Simulation summary

Compound & Space group & Method & Average volume per atom [Å³ per atom] & experiment \\
\hline
LiY2RuI2 & P-3m1 & r2SCAN+rVV10 & 26.8 & - \\
Li7SrAg & P4/mmm & r2SCAN meta-GGA & 23.2 & - \\
ReTcP & Pnma, #62 & r2SCAN meta-GGA & 13.5 & - \\
Bi3ScO6 & R-3 & r2SCAN meta-GGA & 16.1 & - \\
Lu$_3$Al & Pm$\bar{3}$m, #221 & r2SCAN meta-GGA & 24.6 & - \\
grattarolaite (Fe$_3$O$_3$(PO$_4$)) & R3m, #160 & r2SCAN+U & 11.6 & volume = 11.54 Å³/atom (diffraction) \\
Ru5B7 & P-6m2 & r2SCAN meta-GGA & 9.5 & - \\
AcGa$_2$ & P6/mmm, #191 & r2SCAN meta-GGA & 26.1 & - \\
Ca$_3$Cu$_2$S$_2$F$_4$ & I4/mmm, #139 & optB86b-vdW & 14.5 & - \\
NaLi3I4 & Pca21 & r2SCAN+rVV10 & 34.3 & - \\
SnO$_2$ & C2/m, #12 & r2SCAN meta-GGA & 12.8 & SnO2 (P42/mnm): volume = 11.92 Å³/atom (diffraction) \\
TlYSe$_2$ & R$\bar{3}$m, #166 & r2SCAN meta-GGA & 29.1 & - \\